First-principles data

We ran DFT-HSE06 on P substituting for Se in Ag3NO3Se in R3c (1 in 4) and found that its calculated maximum bandgap in the neighbourhood of the Fermi energy is 1.500 eV, its calculated occupied-unoccupied gap is 0.000 eV, its total magnetic moment per cell is 1 μ_B and its maximum local spin moment is 0.296 μ_B. When B substituting for Si in In2Si2O7 in C2/m (1 in 8) is calculated with r²SCAN+rVV10 (remark: doubtful), the calculated maximum bandgap in the neighbourhood of the Fermi energy is 2.426 eV. We ran r²SCAN50 on Mg2Hg4Se3Te3 in P1 and found that its calculated maximum bandgap in the neighbourhood of the Fermi energy is 2.809 eV and its calculated occupied-unoccupied gap is 2.809 eV. When H substituting for O in 2H-CuAlO2 in P63/mmc (1 in 16) is calculated with DFT-PBEsol, the calculated maximum bandgap in the neighbourhood of the Fermi energy is 1.806 eV and the calculated occupied-unoccupied gap is 0.000 eV. When the Te(Fe)⁰ defect in FePTe in P21/c, no. 14 (36-atom cell) is calculated with SOGGA11-X (remark: doubtful), the calculated maximum bandgap in the neighbourhood of the Fermi energy is 1.253 eV and the calculated occupied-unoccupied gap is 1.253 eV. When ordered W0.5Mo0.5S2 in Amm2, no. 38 is calculated with DFT (LDA), the calculated maximum bandgap in the neighbourhood of the Fermi energy is 0.946 eV and the calculated occupied-unoccupied gap is 0.946 eV. In experiments on W0.5Mo0.5S2 (alloy, P63/mmc), the band gap is 1.4 eV (photoluminescence at ambient conditions). We ran DFT-HSE06 on the N(As) defect in Al3PAsSb in C222, no. 21 (25% N) and found that its calculated maximum bandgap in the neighbourhood of the Fermi energy is 0.717 eV and its calculated occupied-unoccupied gap is 0.717 eV. When AlGa6As4Sb3 in P1, no. 1 is calculated with DFT-HSE06, the calculated maximum bandgap in the neighbourhood of the Fermi energy is 1.002 eV and the calculated occupied-unoccupied gap is 1.002 eV. When gadolinium zinc oxide (Gd2ZnO4) in C2/m, no. 12 is calculated with HISS, the calculated maximum bandgap in the neighbourhood of the Fermi energy is 5.304 eV, the calculated occupied-unoccupied gap is 5.304 eV and the maximum local spin moment is 6.919 μ_B. We ran DD-r²SCANH on the N(S) defect in manganese sulfide (MnS) in Cmc21, no. 36 (1 in 16) and found that its calculated maximum bandgap in the neighbourhood of the Fermi energy is 0.682 eV, its calculated occupied-unoccupied gap is 0.474 eV, its total magnetic moment per cell is 1 μ_B and its maximum local spin moment is 4.004 μ_B. When Cu2InBS4 in I-4 is calculated with DFT-HSE06, the calculated maximum bandgap in the neighbourhood of the Fermi energy is 2.495 eV and the calculated occupied-unoccupied gap is 2.495 eV. We ran rSCAN on Sr2B2S5 in P1, no. 1 and found that its calculated maximum bandgap in the neighbourhood of the Fermi energy is 3.091 eV and its calculated occupied-unoccupied gap is 3.091 eV. When Bi substituting for Sn (4-fold site) in CaSn2S4 in Ama2 (25% Bi) is calculated with DFT-HSE06, the calculated maximum bandgap in the neighbourhood of the Fermi energy is 0.686 eV and the calculated occupied-unoccupied gap is 0.000 eV. When the Si(N) defect (next to 3 Mg, 1 Ti and 2 Zr) in magnesium zirconium titanium nitride (Mg2ZrTiN4) in P2/m, no. 10 (1 in 16) is calculated with DFT-PBEsol, the calculated maximum bandgap in the neighbourhood of the Fermi energy is 0.209 eV and the calculated occupied-unoccupied gap is 0.000 eV. When the Sb(P) defect (next to 4 In) in GaIn5P4As2 in P-4m2, no. 115 (1 in 8) is calculated with r²SCAN+rVV10, the calculated maximum bandgap in the neighbourhood of the Fermi energy is 0.575 eV and the calculated occupied-unoccupied gap is 0.575 eV. We ran DFT-HSE06 on hafnium titanium vanadium oxide (HfTi2VO8) in Cm, no. 8 and found that its calculated maximum bandgap in the neighbourhood of the Fermi energy is 2.813 eV, its calculated occupied-unoccupied gap is 2.813 eV and its maximum local spin moment is 0.803 μ_B.